Computed values

| Formula | Symmetry | Theory | Result | experiment |
|---|---|---|---|---|
| HfNa2O3 | C2/m, monoclinic | HSE | calculated smallest direct gap 6.29 eV; mass density 6.10 g/cm^3; E_hull (compound itself excluded from the hull) -97 meV atom⁻¹ | - |
| CdBaO2 | Pnma, orthorhombic | HSE | calculated smallest direct gap 2.39 eV | - |
| AuBaLiC4 | C2, monoclinic | r²SCAN | calculated smallest direct gap 2.98 eV | - |
| ClF2 | P-1, triclinic | HSE | calculated smallest direct gap 4.35 eV | - |
| Be3SrO4 | P-62c, hexagonal | HSE | calculated smallest direct gap 5.74 eV; mass density 3.67 g/cm^3; E_hull (compound itself excluded from the hull) -12 meV atom⁻¹ | - |
| LiB4F13 | P1 | HSE | calculated smallest direct gap 11.39 eV | - |
| AlTl3F6 | P-3m1, trigonal | GGA-PBE | calculated smallest direct gap 3.95 eV | - |
| λ-Ta2O5 | Pbam | HSE | calculated smallest direct gap 3.75 eV | Ta2O5 (Amm2): band gap 4.0 eV (powder, diffuse reflectance) |
| LiLaTiO4 | P4/nmm | HSE | calculated smallest direct gap 4.14 eV | - |
| Co2K2O5 | Fdd2, orthorhombic | r²SCAN+U | calculated smallest direct gap 1.53 eV | - |
| BiMgRb | P4/nmm, tetragonal | GGA-PBE | calculated smallest direct gap 0.34 eV | - |
| CsPdF3 | P63/mmc | r²SCAN | calculated smallest direct gap 2.09 eV | - |